First-principles data

Crystal	Space group	System	Functional	Result	measured
dicalcium nitride	P-3m1, #164	-	r2SCAN+rVV10	ρ_calc 2.19 g/cm³; energy above the lowest-energy combination of other phases -75 meV per atom; energy of cohesion 4.00 eV atom⁻¹; density of states at the Fermi energy 0.25 per eV per atom	-
NbSiCl8	C2/m, #12	gap: HSE06, wavelength: 589, thickness: 500	r2SCAN+rVV10 with independent particles and HSE06's gap, at long wavelengths	independent-particle refractive index in the long-wavelength limit 1.94; long-wavelength birefringence in the independent-particle approximation 0.213	-
intermetallic VAu2	P6/mmm, #191	-	GGA-PBE	atomic volume 16.6 Å³ per atom	VAu2 (Cmcm): volume 15.93 Å³/atom (diffraction)
scandium tungsten oxide ScWO4	C2/m, #12	-	DD-r2SCANH with spin-orbit coupling	calculated Eg 2.30 eV	-
trigonal GST-147	-	-	optB86b-vdW	magnetic moment per atom 0.00 μB per atom	-
gadolinium sesquichloride	C2/m, #12	-	r²SCAN	calculated Eg 0.74 eV	band gap 0.85 eV (electrical measurements)
intermetallic Hf2Zr3Cu3	P6_3/mcm, #193	-	r²SCAN	ρ_calc 9.15 g/cm³; energy above the lowest-energy combination of other phases 121 meV per atom; energy of cohesion 5.21 eV atom⁻¹; density of states at the Fermi energy 1.09 per eV per atom	-
ordered KAuTe0.5S0.5	P-62m, #189	-	GGA-PBE	calculated Eg 0.00 eV	-
thallium bismuth sulfide Tl2Bi2S	P-3m1, #164	-	r2SCAN+rVV10	magnetic moment per atom 0.00 μB per atom	-
P3N3Br6	R3m	-	r2SCAN+D4	magnetic moment per atom 0.00 μB per atom	-
TlGeTe3	R-3, #148	-	HSE	calculated smallest valence-to-conduction band separation at the same k-point 0.29 eV	-
neodymium pyrogermanate	C2/m, #12	-	r²SCAN	ρ_calc 5.38 g/cm³; energy above the lowest-energy combination of other phases 37 meV per atom	Nd2Ge2O7 (phase not stated): density 6.16 g/cm³
VMo4GeB2	I4/mcm	-	r²SCAN	atomic volume 12.5 Å³ per atom	-
strontium manganese iron nitride Sr8Mn2FeN8	C2/m, #12	-	r²SCAN	atomic volume 18.9 Å³ per atom	-
thallium hexafluoroantimonate	R-3, #148	-	HSE	calculated smallest valence-to-conduction band separation at the same k-point 5.89 eV	-
potassium copper manganese sulfide KCuMnS2	Cccm, #66	-	HSE	calculated smallest valence-to-conduction band separation at the same k-point 2.94 eV	-